Within r2SCAN+D3(BJ), trigonal GeSSe in P3m1, No. 156 (remark: doubtful) is found to have a direction-averaged hole mass mh (harmonic mean) of 0.516 mₑ.

Within optB88-vdW, hexagonal WS2 (tungsten disulfide) in P6_3/mmc, No. 194 is found to have a direction-averaged hole mass mh (harmonic mean) of 0.689 mₑ. Measurements on WS2 (single-layer 2H, P63/mmc) find a hole mass of 0.45 m_e (monolayer, doped, 85 K, ARPES).

Within r2SCAN+D3(BJ), orthorhombic SiGeS4 in Pbcm, No. 57 (2/2 SL) is found to have a direction-averaged hole mass mh (harmonic mean) of 1.650 mₑ.

In3GaTe2S2 in P3m1 was studied in optB86b-vdW, where its direction-averaged hole mass mh (harmonic mean) equals 1.376 mₑ.

trigonal Cs2PtC2 in P-3m1, No. 164 was studied in DFT (PBEsol) (remark: doubtful), where its direction-averaged hole mass mh (harmonic mean) equals 0.358 mₑ.

tetragonal PbCl2 (lead chloride) in P4_2/mnm, No. 136 was studied in GLLB-SC, where its direction-averaged hole mass mh (harmonic mean) equals 1.260 mₑ.

rhombohedral B2PSb in R3m, No. 160 was studied in DFT (LDA), where its direction-averaged hole mass mh (harmonic mean) equals 0.259 mₑ.

trigonal GdScO3 (gadolinium scandate) in P3m1, No. 156 (1/1 SL) was studied in RPBE+U, where its direction-averaged hole mass mh (harmonic mean) equals 0.925 mₑ and its maximum site-projected spin moment equals 6.828 μ_B.

Within DFT (LDA), AlGaPAs in R3m is found to have a direction-averaged hole mass mh (harmonic mean) of 0.201 mₑ.

Within DFT (r2SCAN), CaBrCl in P21212 (2 + 2 superlattice) (remark: doubtful) is found to have a direction-averaged hole mass mh (harmonic mean) of 1.361 mₑ.

zinc-blende GaN in F-43m was studied in DFT (PBE), where its direction-averaged hole mass mh (harmonic mean) equals 0.332 mₑ. When GaN (phase not stated) is measured, the hole mass is 0.6 m_e (4 K).

Within PW91, orthorhombic ZnHgS2 in Pmn2_1, No. 31 is found to have a direction-averaged hole mass mh (harmonic mean) of 0.219 mₑ.

Within DFT (r2SCAN), rhombohedral Li2TaNbO6 in R3, No. 146 (1/1 SL) is found to have a direction-averaged hole mass mh (harmonic mean) of 2.071 mₑ.

monoclinic CdAlGaS4 in P2, No. 3 (2/2 SL) was studied in DFT (PBEsol) (remark: doubtful), where its direction-averaged hole mass mh (harmonic mean) equals 1.370 mₑ.

Within RPBE, rhombohedral Bi2ScAlO6 in R3m, No. 160 (1/1 SL) is found to have a direction-averaged hole mass mh (harmonic mean) of 1.586 mₑ.

monoclinic Ge4SSe3 in Pm, No. 6 was studied in rev-vdW-DF2, where its direction-averaged hole mass mh (harmonic mean) equals 0.477 mₑ.